First-principles data

Task: estimate the DFT-r2SCAN result for ErPdIn [P-62m].
Answer: volume 21.2 Å³/atom

Q: What does DFT-r2SCAN give for Au3SnAs7 [P2_1/m]?
A: The volume is 22.9 Å³/atom.

Q: What does DFT-r2SCAN give for ordered Sc2Te2.5Se0.5 [C2/m]?
A: The volume is 29.1 Å³/atom.

Task: estimate the r²SCAN+rVV10 result for Ru5Ir [P-62m].
Answer: volume 13.5 Å³/atom

Task: estimate the rev-vdW-DF2 result for tellurantimony (antimony telluride).
Answer: volume 32.8 Å³/atom
As measured, it has a volume of 31.97 Å³/atom (302 K, diffraction).

Task: estimate the DFT-HSE06 result for CdGaSbTe [Pmn21].
Answer: volume 31.9 Å³/atom

Task: estimate the r²SCAN+U result for LaBi4Fe5O15 [P1].
Answer: volume 12.4 Å³/atom

Task: estimate the r²SCAN+rVV10 result for GaTa4Te4Se4 [F-43m].
Answer: volume 24.9 Å³/atom
In experiments on it, the volume is 24.51 Å³/atom (295 K, diffraction).